Calculated properties

trigonal CN2Ti3 in P-3m1, no. 164, B dopant on a N site, 5.56% B-doped by r2SCAN meta-GGA -> lattice parameter a 3.021 Å, lattice parameter c 7.404 Å, doped-site bond distance d_avg, averaged over the 6 nearest neighbours 2.149 Å, volume change per atom 0.607 %
rock-salt magnesium selenide in Fm-3m, no. 225, neutral native Mg interstitial, 32-atom simulation cell, Se-rich chemical potentials by SevenNet-l3i5 (machine-learned potential) -> defect formation enthalpy ΔHf 3.93 eV
Al5P4As in R3m by DFT-LDA -> hole effective mass mh* harmonically averaged over directions 0.387 m_e
anatase titanium dioxide by DFT (PBEsol) -> V/N 11.3 A^3/atom; vs experimental value: volume 11.36 Å³/atom (diffraction)
monoclinic Hf2Se6Zr in C2/m, no. 12, two-dimensional (2D) nanosheet, 3L by PBE0@PBE -> theoretical band gap 1.75 eV
TaMo in Pm-3m, (110) surface, 13.6 Å film by DFT (PBEsol) -> work function Φ 4.70 eV
monoclinic Al2HgSe4 in C2, no. 5 by PET-OMAD-S (machine-learned potential) -> V/N 25.3 A^3/atom; vs experimental value: Al2HgSe4 (I-4): volume 24.99 Å³/atom (diffraction)
hexagonal C2SiTa in P63mc, no. 186, neutral Si vacancy, 32 atoms per supercell, pure elements as reference by DFT (PBEsol) -> defect formation enthalpy ΔHf 4.53 eV
3R-calcium disilicide (11-20) surface, 5.7 Å thin film by SevenNet-0 (machine-learned potential) -> surface energy per unit area 0.82 J/m²
SnSiGe2 in Cm by RPBE -> V/N 26.7 A^3/atom
α-AlHO2 (010) surface, 7.1 Å thin film by DFT (PBE) -> ionization potential (IP) 6.51 eV
β-silicon nitride in P63/m, no. 176, neutral Si vacancy, 28-atom supercell by DFT (PBE) (remark: doubtful) -> largest atomic spin magnetic moment 0.647 μ_B
chalcopyrite lithium indium telluride by r²SCAN+D3(BJ) -> theoretical largest spacing between adjacent energy levels near the Fermi level 1.904 eV, theoretical E_gap (HOMO-LUMO) 1.904 eV; vs experimental value: band gap 1.5 eV (tetragonal, direct)
monoclinic C2N3Nb5 in Cm, no. 8, Ti dopant on a Nb site (site 3 of 5), 1/15 substitution by r2SCAN meta-GGA -> DOS within ~0.4 eV of EF 0.470 states/eV per atom
monoclinic Ag4CGeS6 in Cm, no. 8 by DFT (PBE) -> minimum interatomic distance 1.711 Å
WSeTe in P63mc, sheet, 1 layer by HSE06@PBE (remark: doubtful) -> electron affinity 3.51 eV
ZrHfO4 in P-4m2, neutral Hf-on-Zr antisite, under +1% of biaxial strain in the (001) plane, 24-atom cell by DFT (PBEsol) -> theoretical largest spacing between adjacent energy levels near the Fermi level 4.062 eV, theoretical E_gap (HOMO-LUMO) 4.062 eV
InGa2As3 in R3, Ti substituting for In (site 2 of 2), 1 in 4 by DFT (PBEsol) -> lattice parameter a 7.067 Å, lattice parameter c 20.17 Å, doped-site bond distance d_avg, averaged over the 4 nearest neighbours 2.476 Å, volume change per atom -0.898 %
hexagonal BN (boron nitride) in P-6m2, no. 187, two-dimensional (2D) nanosheet, 3L by DFT-LDA -> electron affinity 1.82 eV; vs experimental value: BN (cubic, F-43m): electron affinity -0.3 eV
trigonal HgO6Sb2 in P-31m, no. 162 by SevenNet-l3i5+D3(BJ) (machine-learned potential) -> V/N 13.6 A^3/atom
trigonal C3GeSiSn3 in P3m1, no. 156, two-dimensional (2D) nanosheet, 2L by revPBE (remark: doubtful) -> work function Φ 3.98 eV
trigonal CdMgSe2 in P3m1, no. 156, neutral Mg vacancy, 36 atoms per supercell, pure elements as reference by DFT (PBE) -> defect formation enthalpy ΔHf 4.87 eV
hexagonal TiAs (titanium arsenide) in P63/mmc, no. 194, (11-20) facet, 3.6 Å thin film by DFT (PBE) (remark: doubtful: it includes the strain energy of another functional's geometry) -> surface energy per unit area 0.94 J/m²
beta-molybdenum monoboride (001) surface in Cmcm, no. 63, 10.7 Å thin film by r²SCAN+rVV10 (remark: doubtful: it includes the strain energy of another functional's geometry) -> surface energy per unit area 3.92 J/m²